| Compound | Symmetry | System | expt. | Functional | Result |
|---|---|---|---|---|---|
| RbNiAsF6 | P3, trigonal | - | - | hybrid DFT (HSE06) | volume per atom 17.6 Å3/atom |
| La2Ga3C | Imm2, orthorhombic | - | - | AM05 | D(E) averaged from about 0.2 eV below to about 0.2 eV above E_F 0.468 states/eV per atom |
| Au2Mn | C2/m | - | Au2Mn (tetragonal, I4/mmm): saturation moment per atom = 1.13 μB (in a saturating field, field-induced ferromagnetic state, fields up to 300 kOe, pulsed-field magnetization) | HISS | net magnetization 1.49 μB/atom |
| diindium selenide | C2/m, monoclinic | - | - | DFT (r2SCAN) | D(E) averaged from about 0.2 eV below to about 0.2 eV above E_F 0.211 states/eV per atom |
| Ti4MoRu3 | P4/mmm, tetragonal | - | - | hybrid DFT (HSE06) | computed band-gap energy 0.00 eV |
| SrScAs | P4/nmm, tetragonal | - | - | DFT-LDA | volume per atom 26.4 Å3/atom |
| AlB2-type TaB2 | P6/mmm | - | - | DFT (r2SCAN) | D(E) averaged from about 0.4 eV below to about 0.4 eV above E_F 0.320 states/eV per atom |
| AgRhO2 | P6_3/mmc, hexagonal | on the lattice of AuRhO2 | unstrained AgRhO2 (R-3m): band gap = 1.7 eV (powder, diffuse reflectance) | DFT (PBEsol) | computed band-gap energy 0.48 eV |